Crystal & Symmetry & System & Theory & Volume [Å³ per atom] & observed \\
\hline
BaSiO3 & Amm2 & +1% biaxial strain in the (001) plane & PBEsol & 13.3 & - \\
tetragonal CoNi₁₁O₁₆ & P-4m2 & - & PBE+U & 10.1 & - \\
rutile tungsten dioxide & - & ε_biax = +1.2% in the (001) plane & PET-OMAD-S (machine-learned potential) & 11.2 & unstrained WO2 (P21/c): volume = 11.09 Å³/atom (diffraction) \\
trigonal CdHgAsCl & P3m1 & 0.5 GPa & PET-OMat-S (machine-learned potential) & 31.1 & - \\
hexagonal ordered Ta₀.₅Nb₀.₅Te₂ & P-6m2 & ε_biax = +1% in the (0001) plane & rev-vdW-DF2 & 27.3 & - \\
CaBi2SnO6 & R-3 & -0.75% biaxial strain in the (0001) plane & PBE+D3(BJ) & 15.2 & - \\
monoclinic WHf₃O₈ & C2/m & - & r²SCAN & 12.2 & - \\
wurtzite aluminum arsenide & P6₃mc & - & SevenNet-l3i5 (machine-learned potential) & 23.5 & AlAs (F-43m): volume = 22.67 Å³/atom (diffraction) \\